Simulation summary

MnFeF₆ (space group P-42₁m) by r2SCAN+U -> maximum local magnetic moment 4.06 μ_B, saturation magnetization 0.00 T, energy of the lowest non-ferromagnetic order relative to the ferromagnetic state -48.4 meV per magnetic atom
CaCr₂Se₄ (space group Imma) by r2SCAN -> maximum local magnetic moment 3.01 μ_B, saturation magnetization 0.44 T, energy of the lowest non-ferromagnetic order relative to the ferromagnetic state 25 meV per magnetic atom
cubic perovskite CaFeO3 (space group Pm-3m) by r2SCAN -> density ρ 4.54 g/cm3, decomposition energy (negative if stable) 32 meV/atom, atomisation energy per atom 5.30 eV per atom, density of states at the Fermi level 0.17 per eV per atom
CaCO₃·6H₂O (space group C2/c) by r2SCAN+D3 -> total magnetic moment per atom 0.00 μB per atom
zinc-blende MnSe by HSE06 -> computed smallest valence-to-conduction band separation at the same k-point 3.26 eV; vs experimental value: MnSe (F-43m): band gap = 3.4 eV (film)
K₂WNCl₅ (space group I4mm) by r2SCAN+U+rVV10 -> mean atomic volume 24.9 Å³/atom
Ca₃LaMn₃O₉ (space group P1) by r2SCAN+U -> formation enthalpy -2.75 eV per atom
Li₂BeSnSe₄ (space group Pc) by HSE06 -> computed smallest valence-to-conduction band separation at the same k-point 2.76 eV
CaCuO₂Br (space group I4mm) by r2SCANh -> mean atomic volume 16.9 Å³/atom
CuHgSCl (space group P2/m) by r2SCAN -> mean atomic volume 22.0 Å³/atom; vs experimental value: CuHgSCl (Pbam): volume = 22.36 Å³/atom (diffraction)
KTiAs (space group P4/nmm) by the learned potential PET-MAD, at its own relaxed structure and not DFT's -> mean atomic volume of the MLFF-optimized structure 24.88 Å³/atom, ML-potential energy of formation for structures optimised with the same potential -0.699 eV per atom, MLIP energy above competing phases (MLIP-relaxed structures) 120 meV/atom
MgAu₂O₄ (space group I4₁), no spin by r2SCAN -> formation enthalpy -0.97 eV per atom
LiGeP (space group P6₃mc) by r2SCAN+rVV10 -> static relative permittivity 21.1
Sr(NO2)2 (space group P1) by r2SCAN -> computed band gap 2.82 eV
BiAsI₅Cl (space group P-1) by r2SCAN+D4 -> total magnetic moment per atom 0.00 μB per atom
La₂O₂(SO₄) (space group C2/c) by r2SCAN -> formation enthalpy -2.96 eV per atom
RbMn₄AsTe₃ (space group Cmcm) by r2SCAN+rVV10 -> formation enthalpy -0.66 eV per atom
Sc3Ti2Sn3 (space group P63/mcm) by r2SCAN -> formation enthalpy -0.64 eV per atom
La₅Ge₃C (space group P6₃/mcm) by r2SCAN -> formation enthalpy -0.73 eV per atom
rhombohedral HgMnO₃ by PBE -> elastic shear modulus 79 GPa, elastic modulus (E) 207 GPa
Sc2OsCl2 (space group P-3m1) by r2SCAN -> maximum local magnetic moment 0.20 μ_B, saturation magnetization 0.09 T, magnitude of the spin polarisation of the Fermi-level density of states 40 %, energy of the lowest non-ferromagnetic order relative to the ferromagnetic state 0.0 meV per magnetic atom
Rb₂PtS₂ (space group Immm) by r2SCAN -> r2SCAN-calculated ε_inf 4.98
EuZnSi (space group P6₃/mmc) by PBE -> formation enthalpy -0.53 eV per atom
Co₃O₅Cl (space group P31m) by r2SCAN+rVV10 -> density ρ 4.71 g/cm3, decomposition energy (negative if stable) 164 meV/atom, atomisation energy per atom 4.41 eV per atom